| Crystal | Symmetry | Case | observed | Theory | Remark | Result |
|---|---|---|---|---|---|---|
| Ga$_3$NSb$_2$ | I-4m2 | - | - | PET-OMAD-S (machine-learned potential) | - | softest optical mode frequency at q = 0 (negative if unstable) -49.04 cm⁻¹ |
| PdCuIn$_2$ intermetallic | P4/mmm | - | - | HSE06 | - | calculated bandgap energy 0.0 eV |
| AlSb | F-43m | -1.5% biaxial strain in the (110) plane | unstrained AlSb (cubic, F-43m): density 4.26 g/cm³ (298 K) | r²SCAN | - | crystallographic density D$_x$ 4.279 g/cm3; nearest-neighbor distance averaged over all atoms 2.648 angstrom; distance from antimony to the closest atom in its first coordination shell 2.648 angstrom; longest Sb bond length in the first coordination shell 2.665 angstrom; strain component in the direction normal to (110) 0.962 % |
| LiCu$_2$BiS$_4$ (lithium copper bismuth sulfide) | I-42m | - | - | PBEsol | - | c$_{33}$ 75.58 GPa; c$_{44}$ 14.58 GPa; Γ-point frequency of the computational cell's topmost phonon branch 419.7 cm⁻¹; enthalpy of mixing ΔH$_{mix}$ from the I-42m end members Cu$_3$BiS$_4$ and Li$_3$BiS$_4$ 6.246 meV per atom; Poisson's ratio (Voigt–Reuss–Hill average) 0.376; polycrystalline longitudinal elastic wave velocity v$_l$ 3.953 km/s |
| CuSnF6 | P-1 | -3% uniaxial strain along [010] | - | PBEsol+DMFT | - | largest screened d-shell local moment in the paramagnetic phase 0.970 Bohr magnetons; maximum instantaneous local moment of a d shell 0.987 Bohr magnetons |
| SnHfSe$_2$Te$_2$ | P-3m1 | - | - | r2SCAN+D3(BJ) | without LO-TO splitting | maximum zone-center phonon frequency (no LO-TO splitting) 246 cm⁻¹ |
| NiWO4 | P2/c | +2% biaxial strain in the (001) plane | unstrained NiWO4 (wolframite, monoclinic, P2/c): highest zone-centre phonon 891 cm⁻¹ (powder, Raman) | r²SCAN | not the ground state; without LO-TO splitting | maximum zone-center phonon frequency (no LO-TO splitting) 862 cm⁻¹ |
| CuZnGa intermetallic | P-62m | at the lattice parameters of IrZnGa | - | LAK | - | calculated bandgap energy 0.0 eV |
| elpasolite Cs2LiYCl6 | Fm-3m | - | - | PBEsol | - | softest optical mode frequency at q = 0 (negative if unstable) 42.45 cm⁻¹ |
| Zr$_2$AuZn intermetallic | Cmmm | - | - | PBEsol | - | near-Fermi-level density of states (DOS, window half-width ≈ 0.2 eV) 0.918 states/eV per atom; average Fermi velocity 4.484 10⁵ m/s; G$_H$ 39.83 GPa; VRH-averaged elastic modulus E 108.0 GPa; Drude plasma energy ħω_p averaged over directions 5.879 eV; directionally averaged resistivity–mean free path product 7.939 10⁻¹⁶ Ω m² |
| Mg4AuSn | I422 | - | - | HSE06 | - | calculated bandgap energy 0.0 eV |
| CrCoPt2 | P4/mmm | - | - | PBEsol | doubtful | softest optical mode frequency at q = 0 (negative if unstable) 111.3 cm⁻¹ |
| YRh$_2$Sn intermetallic | I4/mmm | - | - | AM05 | - | near-Fermi-level density of states (DOS, window half-width ≈ 0.2 eV) 0.387 states/eV per atom; average Fermi velocity 5.509 10⁵ m/s |
| face-centered cubic Ir | - | under uniaxial strain of +0.8% in the [110] direction | unstrained Ir (Fm-3m): electron–phonon coupling constant 0.34 (by McMillan's formula, from Tc and Debye temperature with mu* = 0.13) | PBEsol | - | electron-phonon coupling constant λ 0.398; conduction-electron mean free path at 300 K 9.069 nm |
| MgHg$_2$S$_3$ (magnesium mercury sulfide) | P3m1 | - | - | PET-OMAD-S (machine-learned potential) | - | formation enthalpy -0.6 eV atom⁻¹ |
| scrutinyite-type SnO$_2$ | - | +0.8% biaxial strain parallel to (001) | SnO2 (Pbcn): band gap 3.74 eV (film, optical transmission) | HSE06 | - | calculated bandgap energy 3.0 eV |